| Compound | Space group | System | Theory | Remark | Calculated band gap [eV] | experiment |
|---|---|---|---|---|---|---|
| titanium(III) nitride | - | +3.6% shear deformation between [001] and [110] | rSCAN | - | 0.0 | unstrained TiN (rock-salt (B1), Fm-3m): band gap = 0 eV (a metal, no gap) |
| Cu2InGaTe4 | I-42m | - | DFT (PBEsol) | - | 0.0 | Cu2InGaTe4 (alloy, I-42d): band gap = 1.27 eV (film, optical absorption) |
| potassium calcium triiodide | Cmcm, No. 63 | - | hybrid DFT (HSE06) | - | 4.7 | - |
| Br<sub>2</sub>Cs<sub>2</sub>ORb<sub>2</sub> | I4/mmm, No. 139 | - | hybrid DFT (HSE06) | - | 1.5 | - |
| HfNb3C2N2 | P3m1 | - | SCAN | - | 0.0 | - |
| HgMn<sub>3</sub>Te<sub>4</sub> | Pm, No. 6 | - | HSE03 | not the ground state | 0.9 | - |
| Al<sub>2</sub>V | P6/mmm, No. 191 | - | DFT (PBEsol) | - | 0.0 | - |
| InNi<sub>3</sub>Sn<sub>2</sub> | P6/mmm, No. 191 | biaxially strained by -3% in the (0001) plane | hybrid DFT (HSE06) | - | 0.0 | - |
| molybdenum mononitride | P6<sub>3</sub>/mmc, No. 194 | biaxially strained by +1.2% in the (11-20) plane | hybrid DFT (HSE06) | - | 0.0 | unstrained MoN (phase not stated): band gap = 0 eV (a metal, no gap) |
| rock-salt CaSe | Fm-3m | +1.5% uniaxial strain along [111] | DD-RSH-CAM | - | 3.5 | unstrained CaSe (NaCl structure, Fm-3m): band gap = 3.85 eV (2 K, indirect, X-Gamma) |
| AsBe<sub>2</sub>N<sub>3</sub> | Cmc2<sub>1</sub>, No. 36 | 10 GPa | hybrid DFT (HSE06) | - | 5.3 | - |
| H<sub>2</sub>In<sub>2</sub>SeTe | P-6m2, No. 187 | - | HISS | - | 0.0 | - |
| cadmium(II) telluride | - | biaxially strained by -1% in the (110) plane | hybrid DFT (HSE06) | - | 1.5 | unstrained CdTe (F-43m): band gap = 1.45 eV (bulk) |
| CN<sub>5</sub>V<sub>2</sub>W<sub>4</sub> | P3m1, No. 156 | - | hybrid DFT (HSE06) | - | 0.0 | - |
| Co<sub>2</sub>RuV | P4/mmm, No. 123 | - | BLYP | - | 0.0 | - |
| Rb3RhH6 | Fm-3m | -2.4% uniaxial strain along [110], other dimensions held | DFT (PBEsol) | - | 3.0 | - |
| GePbS<sub>6</sub>Se<sub>2</sub>Zr<sub>2</sub> | Cm, No. 8 | 4.5 GPa | PBEsol0 | - | 1.5 | - |
| ordered Cd<sub>0.25</sub>Hg<sub>0.5</sub>Zn<sub>0.25</sub>S | Cm, No. 8 | - | evGW@r2SCAN | - | 1.4 | - |
| plumbous bromide | P4<sub>2</sub>/mnm, No. 136 | - | DD-r2SCANH | - | 4.0 | PbBr2 (Pnma): band gap = 4.23 eV (from exciton spectrum) |
| CsO<sub>2</sub>Tl | R-3m, No. 166 | - | DFT (LDA) | - | 1.0 | - |
| ordered GaSe<sub>0.5</sub>S<sub>0.5</sub> | R3m, No. 160 | biaxially strained by +1% in the (0001) plane | r2SCAN+D3(BJ) | - | 1.5 | - |
| B<sub>2</sub>CPt<sub>2</sub>Sr | I4/mmm, No. 139 | - | r2SCAN+rVV10 | - | 0.0 | - |
| ordered Mg<sub>0.5</sub>Hg<sub>0.5</sub>SiP<sub>2</sub> | I-4, No. 82 | - | hybrid DFT (HSE06) | - | 2.2 | - |
| ordered ZnS<sub>0.25</sub>Se<sub>0.75</sub> | P3m1, No. 156 | (0001)-plane biaxial strain: -1.5%, cell clamped out of plane | GW (G0W0@HSE06) | - | 3.1 | - |